{"formula": "4H-SiC", "sg": "P63mc", "case": "In substituting for Si (site 2 of 2), 1 in 16", "xc": "SevenNet-l3i5 (machine-learned potential)", "substitutional energy [eV]": 3.60}
{"formula": "Al4As3Sb", "sg": "Cm", "case": "(010) surface, 8.3 Å film", "xc": "DFT-PBE", "electron affinity (EA) [eV]": 4.17}
{"formula": "ordered Cd0.5Zn0.5Cl2", "case": "sheet", "xc": "revPBE", "electron affinity (EA) [eV]": 3.65}
{"formula": "PtMn", "sg": "P4/mmm", "observed": "ordered moment = 4.3 μB (powder, for Mn, 295 K, neutron diffraction)", "xc": "DFT-PBEsol", "electronic density of states near the Fermi level (within about 0.4 eV) [states/eV per atom]": 0.449, "spin polarization near EF [%]": -6.10, "largest single-site spin moment (m_max) [μB]": 4.147}
{"formula": "C40 VSi2", "sg": "#181", "xc": "TPSS", "electronic density of states near the Fermi level (within about 0.4 eV) [states/eV per atom]": 0.456}
{"formula": "rhombohedral NbLiO3(11-20)", "sg": "#161", "case": "5.2 Å film", "observed": "NbLiO3 (R3c): electron affinity = 1.5 eV", "xc": "HSE06@PBE", "electron affinity (EA) [eV]": 2.07}
{"formula": "ordered GaAs0.5Sb0.5(11-20)", "sg": "#156", "case": "8.4 Å film", "xc": "DFT-PBE", "electron affinity (EA) [eV]": 3.83}
{"formula": "GaIn5Se6", "sg": "#8", "xc": "r2SCAN+D3(BJ)", "mean atomic volume [Å³ per atom]": 28.7}
{"formula": "Fe3V2Ti", "sg": "#164", "xc": "PET-OMat-S (machine-learned potential)", "VRH shear modulus G [GPa]": 58.65, "polycrystalline Young's modulus (Hill) [GPa]": 159.4, "max. Γ phonon freq. (computed cell) [cm^-1]": 290.4, "E_mix (ref. TiFe and VFe, both Pm-3m) [meV/atom]": 7.855, "νH": 0.359, "polycrystalline longitudinal sound velocity [km/s]": 6.089}
{"formula": "Bi2AgS3Br", "sg": "#11", "xc": "DFT-PBEsol", "heat of formation [eV/atom]": -0.43}
{"formula": "Mn3MgF8", "sg": "#71", "case": "neutral oxygen in an interstitial position, 24-atom cell", "xc": "DFT-PBE", "largest host-atom relaxation distance [Å]": 1.471}
{"formula": "2H-WS2", "sg": "#194", "case": "sheet, 2 layers", "observed": "WS2 (R3m): ionisation energy = 5.74 eV (film, 1 layer)", "xc": "vdW-DF-cx", "ionization potential (IP) [eV]": 5.48}
{"formula": "wurtzite InN", "sg": "P63mc", "case": "(10-10) surface, 12.3 Å film", "xc": "DFT-PBEsol", "γ_surf [J/m^2]": 1.36}
{"formula": "ordered TiNiGe0.5Si0.5(010)", "sg": "#11", "case": "5.5 Å film", "xc": "DFT (LDA)", "electronic density of states near the Fermi level (within about 0.2 eV) [states/eV per atom]": 1.182}
{"formula": "ordered In0.25Ga0.75Se0.25S0.75", "sg": "#156", "case": "iodine-on-selenium substitution, 1 in 4", "xc": "PBEsol+D3(BJ)", "remark": "doubtful: the moment doesn't fit the electron count, so bands are partly filled on this k-mesh", "theoretical largest energy gap near the Fermi level [eV]": 0.845, "theoretical electronic gap between occupied and empty levels [eV]": 0.000}
{"formula": "AlYSi(110)", "sg": "#63", "case": "3.7 Å film", "xc": "PET-MAD-S 1.6 (machine-learned potential)", "γ_surf [J/m^2]": 1.47}